First-principles data

We ran DFT (PBEsol) on Ag2Ba2CS in P-6m2 and found that its unit cell dimension a is 4.265 Å and its c is 8.814 Å.
When Pb substituting for Hf (next to 3 C and 3 N) in CrHf2CN2 in P3m1 (12.5% Pb) is calculated with DFT (PBEsol), the unit cell dimension a is 3.197 Å, the c is 7.516 Å, the average distance from the dopant site to its 6 nearest neighbors is 2.429 Å and the ΔV/V (per-atom volumes) is 3.855 %.
We ran DFT (PBEsol) on Mo2Ti in Fmmm and found that its unit cell dimension a is 3.118 Å, its cell length b is 4.517 Å, its c is 13.12 Å, its mass density is 8.620 g cm⁻³, its average nearest-neighbor distance is 2.670 Å and its minimum atomic pair distance r_min is 2.655 Å.
When N substituting for O (site 3 of 3) in SrHfO3 in Cmcm (4.17% N) is calculated with DFT (r2SCAN), the unit cell dimension a is 8.100 Å, the cell length b is 8.261 Å, the c is 8.164 Å, the average distance from the dopant site to its 2 nearest neighbors is 2.132 Å and the ΔV/V (per-atom volumes) is 0.515 %.
We ran PBE+D3(BJ) on Nb2SSe3 in P3m1 and found that its unit cell dimension a is 3.393 Å and its c is 12.42 Å.
We ran DFT (r2SCAN) on Al substituting for Ge in GeSiCSn in P63mc (1 in 8) and found that its unit cell dimension a is 3.709 Å, its c is 12.46 Å, its average distance from the dopant site to its 4 nearest neighbors is 2.430 Å and its ΔV/V (per-atom volumes) is 0.431 %.
When a zinc-on-gold substitution (8-fold site) in Sn2Au3Ni3 in R-3m (16.7% Zn) is calculated with DFT (r2SCAN), the unit cell dimension a is 4.298 Å, the c is 23.81 Å, the average distance from the dopant site to its 8 nearest neighbors is 2.628 Å and the ΔV/V (per-atom volumes) is -2.192 %.
When GaIn3Se2S2 in P3m1 is calculated with PBE+D3(BJ), the unit cell dimension a is 3.879 Å and the c is 16.26 Å.
We ran DFT (PBE) on TaNbAl6 in C2/m and found that its unit cell dimension a is 9.428 Å, its cell length b is 3.856 Å and its c is 7.713 Å.
When a carbon-on-nitrogen substitution (site 3 of 8) in AlGaN2 in Pm (6.25% C) is calculated with DFT (PBE), the unit cell dimension a is 5.485 Å, the cell length b is 3.167 Å, the c is 10.57 Å, the average distance from the dopant site to its 4 nearest neighbors is 1.971 Å and the ΔV/V (per-atom volumes) is 0.705 %.
In the lab, BiSbSe2Te (R3m) shows a = 4.16, c = 29.41 Å (powder XRD of crushed crystals). When BiSbSe2Te in R3m is calculated with PBE+D3(BJ), the unit cell dimension a is 4.161 Å, the c is 28.82 Å, the mass density is 7.105 g cm⁻³, the average nearest-neighbor distance is 2.939 Å and the average layer spacing d_avg is 9.606 Å.
We ran DFT (LDA) on AlRu3 in Fm-3m and found that its unit cell dimension a is 5.974 Å.
We ran PBE+D3(BJ) on BiSb5Te6 in P3m1 and found that its unit cell dimension a is 4.316 Å and its c is 23.35 Å.
We ran DFT (PBE) on ZnTe in I-4m2 (under -1.2% of biaxial strain in the (001) plane) and found that its unit cell dimension a is 4.318 Å and its c is 6.258 Å.
We ran r2SCAN+rVV10 on WNbSSe3 in Pmm2 and found that its unit cell dimension a is 3.357 Å, its cell length b is 12.79 Å and its c is 5.809 Å.
When SnSSe in P2_1/m is calculated with r2SCAN+D3(BJ), the unit cell dimension a is 6.117 Å, the cell length b is 3.744 Å and the c is 6.475 Å.
When Ti3HfN4 in Cmmm is calculated with DFT (r2SCAN), the unit cell dimension a is 6.097 Å, the cell length b is 8.640 Å and the c is 3.062 Å.
In experiments on CdO (cubic, Fm-3m), the density is 8150 kg/m³ (298 K). We ran DFT (PBEsol) on wurtzite CdO in P6_3mc and found that its unit cell dimension a is 3.635 Å, its c is 5.671 Å, its mass density is 6.573 g cm⁻³, its average nearest-neighbor distance is 2.189 Å and its minimum atomic pair distance r_min is 2.189 Å.
When Y2CdS4 in I41/amd is calculated with DFT (r2SCAN), the unit cell dimension a is 7.955 Å and the c is 11.25 Å.
We ran DFT (r2SCAN) on GaIn4P5 in Cm and found that its unit cell dimension a is 7.125 Å, its cell length b is 4.114 Å and its c is 16.99 Å.
We ran DFT (r2SCAN) on a copper-on-nickel substitution in cubic Laves phase Ni2Sc (1 in 16) and found that its unit cell dimension a is 6.870 Å, its average distance from the dopant site to its 6 nearest neighbors is 2.434 Å and its ΔV/V (per-atom volumes) is 0.578 %.
We ran DFT (r2SCAN) on Al5CuNbTi in P4/mmm and found that its unit cell dimension a is 3.798 Å and its c is 8.563 Å.
We ran PBE+D3(BJ) on a bismuth-on-tin substitution in SnTiS3Se in P3m1 (1 in 4) and found that its unit cell dimension a is 3.608 Å and its ΔV/V (per-atom volumes) is 1.571 %.
We ran DFT (PBEsol) on Na6PBi in P-6m2 and found that its unit cell dimension a is 5.189 Å and its c is 9.214 Å.
When unstrained TaN (P-6m2) is measured, a = 2.934, c = 2.883 Å (powder XRD refinement). We ran DFT (PBEsol) on TaN in P-6m2 (under -2.4% of biaxial strain in the (0001) plane) and found that its unit cell dimension a is 2.854 Å and its c is 2.898 Å.
When an indium-on-germanium substitution (site 2 of 2) in Ni16Hf6Ge7 in Fm-3m (1 in 7) is calculated with DFT (PBEsol), the unit cell dimension a is 11.54 Å, the average distance from the dopant site to its 8 nearest neighbors is 2.474 Å and the ΔV/V (per-atom volumes) is 2.058 %.
We ran DFT (PBE) on Al4ZnMgO8 in I-4m2 and found that its unit cell dimension a is 5.779 Å and its c is 8.171 Å.
When a zinc-on-aluminum substitution (site 2 of 3) in tetragonal Al3Zr (16.7% Zn) is calculated with DFT (r2SCAN), the unit cell dimension a is 4.007 Å, the c is 17.04 Å, the average distance from the dopant site to its 12 nearest neighbors is 2.902 Å and the ΔV/V (per-atom volumes) is -0.606 %.
When a nitrogen-on-sulfur substitution in CoSbS in P2_13 (1 in 8) is calculated with DFT (r2SCAN), the unit cell dimension a is 5.776 Å, the average distance from the dopant site to its 4 nearest neighbors is 2.211 Å and the ΔV/V (per-atom volumes) is -2.597 %.
When CdHgZnS3 in P3m1 (under +2% of biaxial strain in the (0001) plane (on the ordered crystal's own axes)) is calculated with DFT (PBE), the unit cell dimension a is 4.170 Å and the c is 9.941 Å.
We ran DFT (r2SCAN) on a tellurium-on-arsenic substitution in Al3InAsPSb2 in Pmm2 (1 in 4) and found that its unit cell dimension a is 4.303 Å, its cell length b is 8.459 Å, its c is 5.982 Å, its average distance from the dopant site to its 4 nearest neighbors is 2.787 Å and its ΔV/V (per-atom volumes) is 2.115 %.
When an antimony-on-germanium substitution (site 4 of 10) in Ge5Si3 in P3m1 (10% Sb) is calculated with DFT (PBEsol), the unit cell dimension a is 3.985 Å, the c is 26.18 Å, the average distance from the dopant site to its 4 nearest neighbors is 2.612 Å and the ΔV/V (per-atom volumes) is 3.396 %.